According to GFN1-xTB (tight binding), orthorhombic GeSi (space group #40) (+2% uniaxial strain along [010], other dimensions held) has a theoretical VBM–CBM gap of 0.2 eV. Experimentally, Si0.5Ge0.5 (alloy, amorphous) has an optical gap of 1.45 eV (film, hydrogenated a-Si,Ge:H, about 50 at.% Ge, glow discharge, Tauc plot).
At the PBE level, a 2D form of BiSbTe3 shows a theoretical VBM–CBM gap of 0.7 eV.
According to GFN1-xTB (tight binding), NbW3Se8 (space group Imm2) (+2% biaxial strain in the (010) plane) has a theoretical VBM–CBM gap of 0.0 eV.
At the HSE06@PBE level, orthorhombic CsO (caesium peroxide) (space group #71) (+2% biaxial strain in the (100) plane) shows a theoretical VBM–CBM gap of 3.4 eV.
According to r2SCAN, tetragonal HfS8Zr3 (space group #121) has a theoretical VBM–CBM gap of 1.3 eV.
According to WC, cubic VH (vanadium monohydride) (space group #225) (on the lattice of NiH) has a theoretical VBM–CBM gap of 0.0 eV.
At the PBE level, tetragonal Mo2Si8TiW (space group #119) shows a theoretical VBM–CBM gap of 0.0 eV.
According to PBEsol, trigonal AuCuSn2 (space group #162) (+2.4% uniaxial strain along [1-100], other dimensions held) has a theoretical VBM–CBM gap of 0.0 eV.
According to rev-vdW-DF2, ZrTaCSi (space group R3m) has a theoretical VBM–CBM gap of 0.0 eV.
At the r2SCAN level, a 2D form of Br2LaZr (+3.6% biaxial strain in its plane) shows a theoretical VBM–CBM gap of 0.0 eV.
At the revPBE level, monoclinic Ag2CuSn (space group #11) (+3% biaxial strain in the (001) plane, other dimensions held) shows a theoretical VBM–CBM gap of 0.0 eV.
At the HSE06 level, cubic Mg2Si (dimagnesium silicide) (space group #225) shows a theoretical VBM–CBM gap of 0.6 eV. In the lab, it shows a band gap of 0.77 eV (extrapolated to 0 K).
According to PBEsol, tetragonal Ag2H8ScY (space group #82) has a theoretical VBM–CBM gap of 0.8 eV.
According to HSE03, rhombohedral GeMg2O6Si (space group #146) has a theoretical VBM–CBM gap of 6.3 eV.
According to LDA, tetragonal AsCr2Cu2P (space group #99) (+1.8% shear strain between [110] and [001]) has a theoretical VBM–CBM gap of 0.0 eV.
At the HSE06 level, trigonal AlN3Sc2 (space group #164) (+2.4% uniaxial strain along [0001]) shows a theoretical VBM–CBM gap of 1.6 eV.
According to PBE0, trigonal HfS2Se2Sn (space group #156) (-3.6% biaxial strain in the (0001) plane) has a theoretical VBM–CBM gap of 1.5 eV.
At the PBEsol level, rhombohedral Al2BiO6Y (space group #155) shows a theoretical VBM–CBM gap of 2.5 eV.
At the PBE0 level, tetragonal SnO2 (tin(IV) oxide) (space group #137) shows a theoretical VBM–CBM gap of 3.2 eV. When SnO2 (P42/mnm) is measured, the band gap is 3.6 eV (300 K, optical).
At the HSE06 level, cubic BaZrO3 (space group Pm-3m) (+3% biaxial strain in the (001) plane, other dimensions held) shows a theoretical VBM–CBM gap of 4.3 eV. As measured, unstrained BaZrO3 (perovskite, Pm-3m) has a band gap of 5.0 eV (powder, optical spectroscopy).
At the LDA level, cubic AsAu6O8Sb (space group #195) (on the lattice of Ag6SbAsO8) shows a theoretical VBM–CBM gap of 0.0 eV.
According to HSE06, tetragonal AlInSb2 (space group #115) (-0.75% biaxial strain in the (001) plane) has a theoretical VBM–CBM gap of 1.4 eV.
According to HSE06@PBE, tetragonal CdGa2GeN4 (space group #82) (-0.75% biaxial strain in the (001) plane) has a theoretical VBM–CBM gap of 2.1 eV.
According to HSE06@PBE, GeSiN2O (space group P21) (-1% uniaxial strain along [010]) has a theoretical VBM–CBM gap of 5.2 eV.